Calculated properties

[PBE+D3(BJ)] NbWS2Se2 (No. 6): V/N = 19 A^3/atom
[SevenNet-0 (machine-learned potential)] chalcopyrite zinc tin antimonide, +1.2% biaxial strain in the (001) plane: V/N = 33 A^3/atom
[PBE] lanthanum tantalate (No. 115): V/N = 13 A^3/atom [experiment: LaTaO4 (Cmc21): volume 13.72 Å³/atom (diffraction)]
[PBEsol] RbCs3BrICl2 (No. 123): V/N = 46 A^3/atom